Computed values

When MgS (Fm-3m) at ambient pressure is measured, the volume is 17.61 Å³/atom (diffraction). With PBEsol+D3(BJ)-ATM, we obtain for niningerite (MgS) (pressurized to 2.5 GPa) a mean atomic volume of 16.4 Å³ per atom.

With DFT (PBEsol), we obtain for tetragonal VTiCN in #123 (-1% uniaxial strain parallel to [001]) a mean ε_trans of 0.200 %.

Calculations on trigonal MgGeN₂ in #156 ((0001) in-plane biaxial strain of -2.25%) with PBE+D3(BJ) yield a mean atomic volume of 11.6 Å³ per atom.

In the lab, unstrained NiMn (β, cubic, Pm-3m) shows a = 2.97 Å (powder, precipitate isolated from aged Fe-Ni-Mn martensite, X-ray diffraction). With DFT (PBEsol), we obtain for B2 NiMn in #221 (-1.5% uniaxial strain parallel to [111]) an a of 2.867 Å, a D_calc of 8.013 g/cm3, a mean nearest-neighbour (NN) spacing of 2.452 Å, a shortest Ni–X distance (X in the first shell) of 2.452 Å, a maximum first-shell bond length around nickel of 2.493 Å and a mean ε_trans of 0.332 %.

With DFT (r2SCAN), we obtain for monoclinic CdZn₃O₄ in #6 ((001) in-plane biaxial strain of +1.5%) a me* of 0.13 mₑ.

Calculations on In6AlAs4Sb3 in R3m (-1% biaxial strain in the (0001) plane) with DFT (PBE) yield a strain energy per atom of 1.927 meV per atom and an average in-plane normal stress (+ tensile, − compressive) of -0.978 GPa.

Experiment gives Rh (Fm-3m) at ambient pressure a band gap of 0 eV (a metal, no gap). Calculations on Rh (pressurized to 10 GPa) with DFT-LDA yield a calculated E_gap of 0.00 eV.

With DFT-LDA, we obtain for ZrHfO4 in Pmmn an a of 3.545 Å, a unit cell dimension b of 3.545 Å, a lattice parameter c of 10.19 Å, a D_calc of 8.657 g/cm3 and a mean nearest-neighbour (NN) spacing of 2.063 Å.

Calculations on monoclinic Ta₄WMo₃N₈ in #12 with DFT (r2SCAN) yield an a of 11.58 Å, a unit cell dimension b of 5.837 Å, a lattice parameter c of 4.932 Å, a D_calc of 13.03 g/cm3, a mean nearest-neighbour (NN) spacing of 2.194 Å and a conventional-cell β of 90.04 degrees.

With PET-OMAD-S (machine-learned potential), we obtain for orthorhombic WTiO₄ in #31 ((001) in-plane biaxial strain of -2%) a strain energy per atom of 6.597 meV per atom and an average in-plane normal stress (+ tensile, − compressive) of -5.144 GPa.

Calculations on monoclinic CaBAs in #12 ((001) in-plane biaxial strain of -3.6%, no out-of-plane cell relaxation) with AM05 yield a DOS within ~0.2 eV of EF of 0.715 states/eV per atom.

In experiments on YTiGe (P4/nmm), the volume is 20.85 Å³/atom (diffraction). With DFT (PBEsol), we obtain for YTiGe in P4/nmm a mean atomic volume of 20.3 Å³ per atom.

Calculations on a 2D sheet of PtTe₂ (uniaxially strained by +2.25% along a shortest lattice vector) with PBE0@PBE yield a calculated E_gap of 1.52 eV.

Measurements on Yb (phase not stated) find a band gap of 0 eV (a metal, no gap). With DFT-LDA, we obtain for cubic Yb in #225 (remark: 4f levels left out) a calculated E_gap of 0.00 eV.

With LAK, we obtain for tetragonal BaFe₂S₄ in #87 (-1% uniaxial strain parallel to [001]) (remark: doubtful: the average over energy may be far from the value at the Fermi level itself, and can even change the other way) a DOS within ~0.2 eV of EF of 0.693 states/eV per atom.

With DFT (PBE), we obtain for Tm4Fe7Ge6 in Im-3m a mean atomic volume of 15.9 Å³ per atom.